1. InSc6N7 (Immm), ε_[010] = -4.5%, uniaxial: GGA-PBE (remark: doubtful) strain energy per atom 27.04 meV atom⁻¹
2. Cu2Zn (I4/mmm), using the MgCu2 cell parameters: GGA-PBEsol (remark: doubtful) mean Fermi velocity ⟨vF⟩ 11.27 10⁵ m/s
3. Sn3As4 (P63/m): SCAN DOS within ~0.4 eV of EF 0.241 states/eV per atom
4. PbLiSi (P6_3/mmc): LAK (remark: doubtful: it includes the strain energy of another functional's geometry) ΔHf 0.3 eV per atom
5. CoRuMoNb (Pmmm), (001) in-plane biaxial strain of +1.2%: GGA-PBEsol V/N 14 Å³ per atom
6. VCrO3 (R3c), +1% biaxial strain in (0001), no Poisson relaxation: GGA-PBEsol DOS within ~0.2 eV of EF 0.470 states/eV per atom, spin polarization near EF -100 %, largest single-site spin moment (m_max) 1.999 Bohr magnetons, strain energy per atom 2.578 meV atom⁻¹, mean in-plane stress σ∥ (positive = tensile) 4.228 GPa
7. Co4PdPt (R-3m): RPBE DOS within ~0.2 eV of EF 1.101 states/eV per atom, spin polarization near EF -66.33 %, largest single-site spin moment (m_max) 1.929 Bohr magnetons
8. Ga3InS4 (P3m1): PET-MAD-S 1.6+D3(BJ) (machine-learned potential) C44 11.05 GPa, Hill-averaged Poisson ratio 0.261
9. VTiO4 (Pc): r²SCAN net magnetic moment μ 0.2 Bohr magnetons per atom
10. monoclinic lithium metaborate, ε_[001] = -1.5%, uniaxial: GGA-PBEsol V/N 9 Å³ per atom; vs measured: unstrained LiBO2 (P21/c): volume 9.26 Å³/atom (diffraction)
11. GdCoGa4 (Cmcm): PBE+U lattice constant a 4.138 angstrom, lattice parameter b 15.64 angstrom, c-axis length 6.482 angstrom
12. RbCs3BrICl2 (P4/mmm): GGA-PBEsol conduction-band effective mass 0.39 m_e
13. Rb12IClBr10 (C2/m), at 4.5 GPa: r²SCAN lattice constant a 17.50 angstrom, lattice parameter b 7.825 angstrom, c-axis length 11.05 angstrom, ρ 4.593 g/cm^3, ⟨dNN⟩ 3.346 angstrom, smallest first-neighbour distance of iodine 3.462 angstrom
14. NiRhRuCu (F-43m): GGA-PBEsol (remark: doubtful) DOS within ~0.2 eV of EF 1.089 states/eV per atom
15. Ga2MoSc (Pmm2), (001) in-plane biaxial strain of -1%: GGA-PBE DOS within ~0.2 eV of EF 0.747 states/eV per atom, mean Fermi velocity ⟨vF⟩ 2.994 10⁵ m/s, strain energy per atom 2.571 meV atom⁻¹, mean in-plane stress σ∥ (positive = tensile) -2.047 GPa
16. silver chromium disulfide (R3m), (0001) in-plane biaxial strain of -1%: GGA-PBEsol lowest zone-centre optic mode frequency (negative when imaginary) 43.09 cm-1
17. rock-salt AgBr (Fm-3m): MS2 (remark: without LO-TO splitting) highest phonon wavenumber at q = 0 (without LO–TO splitting) 83 cm-1; vs measured: highest zone-centre phonon 79 cm⁻¹ (290 K, far-infrared reflection)
18. NbRu4CrN6 (P-3m1): GGA-PBEsol DOS within ~0.4 eV of EF 0.625 states/eV per atom, spin polarization near EF 23.05 %, largest single-site spin moment (m_max) 1.817 Bohr magnetons
19. LuYSi2O7 (C2): MACE-MPA-0 (machine-learned potential) V/N 13 Å³ per atom
20. Sn2Zn3Cu (Pmm2): GGA-PBEsol lattice constant a 2.902 angstrom, lattice parameter b 6.255 angstrom, c-axis length 6.160 angstrom, ρ 7.381 g/cm^3, ⟨dNN⟩ 2.575 angstrom, smallest first-neighbour distance of copper 2.430 angstrom
21. Mo2MnCuO8 (P-1): PBE+U largest single-site spin moment (m_max) 4.530 Bohr magnetons
22. HfTi2Se6, sheet, +2.4% uniaxial strain in its plane, at right angles to a shortest lattice vector, other dimensions held: GGA-PBEsol ⟨dNN⟩ 2.564 angstrom, thickness d from the bottommost to the topmost atom 3.087 angstrom, smallest first-neighbour distance of hafnium 2.630 angstrom, longest Hf bond length in the first coordination shell 2.645 angstrom
23. Co4FeDy (P-6m2), (0001) in-plane biaxial strain of -0.5%: GGA-PBEsol (0001) out-of-plane strain 0.394 %
24. WTiO4 (Pmmm), +1.5% biaxial strain in the (100) plane: r²SCAN DOS within ~0.4 eV of EF 0.420 states/eV per atom, strain energy per atom 6.070 meV atom⁻¹, mean in-plane stress σ∥ (positive = tensile) 6.070 GPa